{"formula": "HfZrCr3Mo", "sg": "R3m", "xc": "PET-OMat-S (machine-learned potential)", "bulk modulus [GPa]": 175}
{"formula": "PbSn2ZnS4", "sg": "#8", "xc": "MACE-MPA-0 (machine-learned potential)", "formation energy [eV atom⁻¹]": -0.51}
{"formula": "Cs2SiP2", "sg": "#72", "experimental value": "volume 32.66 Å³/atom (diffraction)", "xc": "r2SCAN", "cell volume per atom [Å3/atom]": 33.4}
{"formula": "Na2Ag2Br3I", "sg": "#5", "xc": "PBEsol", "m_h* (harmonic average over directions) [m_e]": 1.383, "Voigt–Reuss–Hill shear modulus [GPa]": 2.64, "VRH Young's modulus [GPa]": 7.55, "ω_max(Γ) of the simulation cell [cm⁻¹]": 174.8, "formation energy referenced to the I-42m phases of Ag4Br3I and Na4Br3I [meV/atom]": -2.535, "polycrystalline Poisson's ratio ν (Hill average)": 0.429}